{"compound": "SrAuO2", "space_group": "C2/m", "method": "HSE", "theoretical band gap [eV]": 3.06}
{"compound": "gallium monophosphide", "space_group": "R-3m, no. 166", "method": "PBE0@PBE", "theoretical band gap [eV]": 2.07, "expt.": "GaP (phase not stated): band gap 2.24 eV (indirect, approximate)"}
{"compound": "UCu2P2O10", "space_group": "C2/m", "method": "PBEsol+U+D3(BJ)", "theoretical band gap [eV]": 0.49}
{"compound": "β-quartz silicon(IV) oxide", "system": "+1.6% [0001] uniaxial strain", "method": "GW (G0W0 from PBE)", "theoretical band gap [eV]": 8.68, "expt.": "unstrained SiO2 (phase not stated): band gap 9.0 eV (300 K)"}
{"compound": "Al5HfNi2", "space_group": "I4/mmm, no. 139", "system": "-4.5% equibiaxial strain in (001)", "method": "HSE12s", "theoretical band gap [eV]": 0.00}
{"compound": "Cl12ReTe2", "space_group": "P-1, no. 2", "system": "+1.2% [001] uniaxial strain", "method": "HSE", "theoretical band gap [eV]": 2.33}
{"compound": "NaCl-type stannous sulfide", "method": "LDA", "theoretical band gap [eV]": 0.00, "expt.": "SnS (orthorhombic, Pnma): band gap 1.07 eV (ceramic)"}
{"compound": "Al3As2P", "space_group": "Immm, no. 71", "method": "r2SCAN-L", "theoretical band gap [eV]": 0.00}